trigonal In3GaSe3S (P3m1, No. 156), Cd(Ga), site fraction 1/4; HSE03 (remark: doubtful); total magnetic moment per cell: 0.500 Bohr magnetons; maximum site-projected spin moment: 0.074 Bohr magnetons
orthorhombic Cs2Au2Br3Cl3 (Fmm2, No. 42), (110) facet, 8.0 Å thin film; HSE06@PBE (remark: doubtful: the k-mesh, or the interpolation on it, may be too coarse); calculated band gap Eg: 2.41 eV
rhombohedral CdSnSb2 (R3m, No. 160); DFT-PBEsol; DOS near EF (about ±0.2 eV): 0.216 states/eV per atom; mean Fermi speed: 4.681 10⁵ m/s
TaSnS4 (P2/m), neutral S vacancy (next to 2 Sn and 1 Ta), 24-atom cell, from the pure elements; PBE+D3(BJ); formation energy: 1.27 eV
trigonal CdHgSeTe (P3m1, No. 156), (11-20) facet, 8.9 Å thin film; DFT-PBEsol; average nearest-neighbour interatomic distance: 2.646 Å; separation of the film's two opposite outermost atomic planes: 7.447 Å; shortest nearest-neighbor distance: 2.575 Å
triclinic LaB2O4Cl (P-1, No. 2); DFT-PBEsol; length of lattice vector a: 4.230 Å; unit-cell parameter b: 6.588 Å; lattice parameter c: 8.095 Å; vs experiment: a = 4.235, b = 6.622, c = 8.193 Å (diffraction, on the paper's own axes)
tetragonal ordered W0.5Mo0.5O3 (P4mm, No. 99), V(O)⁰ (next to 1 Mo), supercell size: 32 atoms, reference: pure elements; DFT-PBEsol; formation energy: 2.89 eV
monoclinic Hf2Ti4C3N3 (Cm, No. 8); DFT-r2SCAN; length of lattice vector a: 10.29 Å; unit-cell parameter b: 3.109 Å; lattice parameter c: 8.798 Å